Formula & Space group & Case & Theory & Remark & Result & observed \\
\hline
NiPtTi2Si2 & No. 31 & ε_biax = -0.75% in the (010) plane & BLYP & - & electronic density of states near the Fermi level (within about 0.4 eV) 0.546 states/eV per atom; strain energy 1.533 meV/atom; average in-plane stress (tensile positive) -2.217 GPa & - \\
In2PAs & No. 115 & ε_biax = +3% in the (001) plane & GFN1-xTB (tight binding) & - & mean atomic volume 27.7 Å^3/atom & - \\
HgZnSTe & P3m1 & - & PBEsol & - & bulk modulus 50 GPa & - \\
Si3C2Ge & No. 8 & ε_biax = +0.75% in the (001) plane & LDA & - & electronic density of states near the Fermi level (within about 0.4 eV) 0.126 states/eV per atom & - \\
ZnAl2S4 (zinc aluminum sulfide) & No. 227 & - & PBEsol & - & mean atomic volume 17.7 Å^3/atom & volume = 17.88 Å³/atom (diffraction) \\
In3SbSe6 & - & nanosheet & HSE03 & doubtful & EA 5.41 eV & - \\
ZnMg3S4 & No. 65 & pressurized to 6 GPa & HSE06 & - & calculated E_gap 2.45 eV & - \\
AlInP2 & No. 115 & - & HSE06 & - & calculated E_gap 2.34 eV & Al0.5In0.5P (alloy, F-43m): smallest direct gap = 2.69 eV (film, 5 K) \\
B6N5Sb & No. 38 & - & GFN1-xTB (tight binding) & - & mean atomic volume 10.4 Å^3/atom & - \\
BeO (beryllium monoxide) & No. 216 & - & SevenNet-0+D3(BJ) (machine-learned potential) & - & mean atomic volume 6.8 Å^3/atom & BeO (P63mc): volume = 6.90 Å³/atom (diffraction) \\
InY2N3 & No. 71 & - & PBE & - & calculated E_gap 1.29 eV & - \\
TaZrC2 & No. 123 & - & PBEsol & - & heat of formation -0.81 eV/atom & - \\